First-principles data

We ran PET-MAD-S 1.6+D3(BJ) (machine-learned potential) on monoclinic NbS2Cl2 (C2/m, no. 12) and found that its E_form is -1.32 eV atom⁻¹.

When the point defect Cl_Se in a sheet of MoSSe (25% Cl doping) is calculated with TPSS, the theoretical largest eigenvalue gap in the neighborhood of the Fermi level is 1.062 eV and the theoretical occupied-unoccupied gap is 0.000 eV.

When trigonal CGeSi6(11-20) surface (P3m1, no. 156) (film thickness 5.5 Å) is calculated with DFT-PBEsol, the density of states within about 0.2 eV of the Fermi energy is 0.279 states/eV per atom.

When InGaAlAs3 (Imm2) is calculated with DFT-PBEsol, the bulk modulus K is 65 GPa.

We ran DFT-PBE on tetragonal silica(110) surface (I-4, no. 82) (film thickness 18.5 Å) and found that its E_vac − E_VBM is 7.87 eV. In experiments on SiO2 (amorphous), the ionisation energy is 9.4 eV.

When Ta3MoS8 (Cm) is calculated with PBE+D3(BJ), the average distance between Ta and its 6 nearest neighbours is 2.457 Å.

We ran DFT-PBEsol on hexagonal Sr3AlN3(0001) surface (P6_3/m, no. 176) (film thickness 13.3 Å) and found that its E_vac − E_VBM is 3.44 eV.

When trigonal Ge3Si(11-20) surface (P3m1, no. 156) (7.9 Å thick hydrogen-passivated film) is calculated with PET-OMat-S (machine-learned potential), the γ (relative to bulk and molecular H2) is 0.205 J m-2.

We ran DFT-PBEsol on WMoSi4 (C2/m) (remark: without LO-TO splitting) and found that its highest optical phonon frequency at Γ is 440 cm^-1.

We ran SCAN on Pt substituting for Cu (site 1 of 2) in famatinite Cu3SbS4 (I-42m) (1 in 12) and found that its density of states within about 0.4 eV of the Fermi energy is 0.359 states/eV per atom.

We ran DFT-PBE on rock-salt zirconium nitride(110) surface (film thickness 9.6 Å) and found that its density of states within about 0.2 eV of the Fermi energy is 0.352 states/eV per atom.

When a (111) film of LaBi3 (about 9 Å thick, with Sn for the outermost Bi) is calculated with DFT-PBE (remark: doubtful), the density of states within about 0.2 eV of the Fermi energy is 0.682 states/eV per atom.

When monoclinic Mg2GeSiN4 (Pc, no. 7) is calculated with DFT (LDA) (remark: doubtful: it includes the strain energy of another functional's geometry), the E_form is -1.20 eV atom⁻¹.

When tetragonal gallium antimonide(100) surface (I-4m2, no. 119) (film thickness 10.9 Å) is calculated with DFT (r2SCAN), the work function is 4.53 eV. As measured, GaSb (F-43m) has a work function of 4 eV (single crystal, (100) face, p-type).

We ran DFT (r2SCAN) on the point defect N_O in CaCl2-type titanium dioxide (Pnnm, no. 58) (biaxial ε_∥ = -1.5% on (100), doping level 1/32) and found that its cell spin magnetic moment is 1 μB and its maximum atom-resolved spin moment is 0.622 μB.

When the (11-20) surface of InAl2P3 (P3m1) (8.0 Å film) is calculated with WC, the E_vac − E_VBM is 5.59 eV.

We ran DFT-PBEsol on the (11-20) surface of FeCo5 (P-6m2) (3.7 Å film) and found that its theoretical E_g is 0.00 eV.

When orthorhombic Ni2GeSi(110) surface (Pmm2, no. 25) (film thickness 4.6 Å) is calculated with PET-OMat-S (machine-learned potential), the surface energy σ is 0.77 J m-2.

When tetragonal MoGeSi(100) surface (I4mm, no. 107) (film thickness 4.9 Å) is calculated with optB88-vdW (remark: doubtful: it includes the strain energy of another functional's geometry), the surface energy σ is 2.07 J m-2.

We ran DFT-PBEsol on the point defect P_N (site 2 of 6) in trigonal Ga5AlN6 (P3m1, no. 156) (sublattice concentration 1/24) and found that its substitution energy E_sub is 2.75 eV.

We ran DFT (LDA) on the (11-20) surface of AuAlTe2 (P3m1) (8.8 Å film) and found that its electron affinity is 4.09 eV.

We ran DFT (r2SCAN) on a two-dimensional (2D) nanosheet of molybdenum ditelluride and found that its electron affinity is 3.88 eV.

When the point defect C_N (site 2 of 3) in rhombohedral YSc4N5 (R-3m, no. 166) (20% C doping) is calculated with DFT-PBEsol, the cell length a is 3.225 Å, the unit-cell edge length c is 40.16 Å, the average of the 6 shortest interatomic distances from the doping site is 2.334 Å and the change in cell volume per atom is 2.249 %.

When the point defect In_Si (site 2 of 4) in orthorhombic Si6CGe5 (Pmm2, no. 25) (sublattice concentration 1/12) is calculated with WC (remark: doubtful: it includes the strain energy of another functional's geometry), the substitution energy E_sub is -0.06 eV.

We ran DFT-PBE on zinc-blende indium antimonide(110) surface (F-43m, no. 216) (film thickness 7.0 Å) and found that its electron affinity is 4.27 eV. In experiments on the (110) surface of InSb (F-43m), the electron affinity is 4.59 eV (single crystal, (110) face, photoelectric threshold minus gap).

When MnGa4 (Im-3m) is calculated with DFT (LDA), the density of states within about 0.4 eV of the Fermi energy is 0.416 states/eV per atom and the maximum atom-resolved spin moment is 1.027 μB. Experiment gives it an ordered moment of 0.8 μB (for Mn, at 1.5 K, by neutron powder diffraction, on a polycrystal).

When rhombohedral GePbCSn (R3m, no. 160) is calculated with DFT-PBEsol, the cell length a is 4.006 Å, the unit-cell edge length c is 20.17 Å, the mass per unit volume is 7.298 g/cc, the mean nearest-neighbour distance is 2.334 Å and the min. internuclear distance is 2.175 Å.

When orthorhombic ZrTiSi2(100) surface (Pmn2_1, no. 31) (film thickness 3.7 Å) is calculated with PET-OMAD-S (machine-learned potential), the surface energy σ is 2.09 J m-2.

We ran DFT (LDA) on rhombohedral ScInO3 (R-3, no. 148) and found that its Debye temperature from elastic wave velocities is 528.2 K.

We ran DFT (r2SCAN) on Hf substituting for Zr in ZrTi3N4 (Pm-3m) (1 in 4) and found that its density of states within about 0.4 eV of the Fermi energy is 0.418 states/eV per atom.

When monoclinic NdLaBr4 (C2/m, no. 12) is calculated with DFT (LDA), the net spin moment is 0.68 μB/atom.

We ran PET-OMat-S (machine-learned potential) on MnP-type nickel monosilicide (Pnma, no. 62) and found that its E_form is -0.48 eV atom⁻¹. In experiments on NiSi (Pnma), the formation enthalpy is -20.5 kcal/mol (298 K).